formula & symmetry & case & theory & remark & result & experiment \\
\hline
W$_2$Mo$_2$Se$_3$STe$_4$ & - & two-dimensional (2D) nanosheet, both in-plane lattice constants changed by +1.5% & PBE & - & CBM effective mass 0.46 m0 & - \\
SiWO$_5$ & I4mm & - & PET-OMAD-S (machine-learned potential) & - & volume per atom 15 A^3/atom & - \\
HCdOCl & P63mc & +1.2% uniaxial strain along [11-20] & PBE & - & lowest Γ-point phonon frequency excluding acoustic modes (imaginary reported as negative) 11.26 cm-1; average electronic part of the relative permittivity 3.477; n$_{avg}$ (long-wavelength limit, mean over directions) 1.865 & - \\
CsCl-type SrCd & - & - & r2SCAN & doubtful & volume per atom 33 A^3/atom & volume 32.07 Å³/atom (diffraction) \\
Ba$_2$SnGeSe$_4$ & - & two-dimensional (2D) nanosheet, constrained to the Ba$_2$SnGeS$_4$ lattice & GLLB-SC & doubtful: the gap is so narrow that the bands may be inverted & hole effective mass m$_h$* harmonically averaged over directions 0.116 m0 & - \\
ZnSe & R3m & +1% biaxial strain in the (0001) plane & PBEsol & - & CBM effective mass 0.09 m0 & unstrained ZnSe (F-43m): electron mass 0.16 m_e (298 K, density-of-states) \\
InB$_5$N$_3$P$_3$ & P3m1 & - & r²SCAN+D3(BJ) & - & length of lattice vector a 2.815 Å; c 17.61 Å; ρ 4.174 g cm⁻³; ⟨d$_{NN}$⟩ 1.763 Å & - \\
SnGe7 & P3m1 & - & SCAN & - & enthalpy of formation 0.0 eV/atom & - \\
Mo$_4$S$_5$Se$_3$ & Cm & - & PBE+D3(BJ) & - & length of lattice vector a 25.25 Å; unit-cell edge length b 3.196 Å; c 5.532 Å; ρ 5.954 g cm⁻³; ⟨d$_{NN}$⟩ 2.431 Å; conventional unit-cell parameter β 102.6 ° & - \\
tin oxide (SnO) & Pmn2$_1$ & -3% equibiaxial strain in (010) & r²SCAN+rVV10 & - & length of lattice vector a 3.204 Å; unit-cell edge length b 5.821 Å; c 3.880 Å; ρ 6.182 g cm⁻³; ⟨d$_{NN}$⟩ 2.119 Å; min. Sn–1NN distance 2.119 Å & unstrained SnO (tetragonal, P4/nmm): density 6.446 g/cm³ \\
Pt$_2$Ni$_2$SiGe$_3$ & Pm & - & PBEsol & - & enthalpy of formation -0.5 eV/atom & - \\
niobium molybdenum nitride (NbMoN$_2$) & P$\bar{6}$m2 & - & rSCAN & - & DOS within ~0.2 eV of E$_F$ 0.390 states/eV per atom & - \\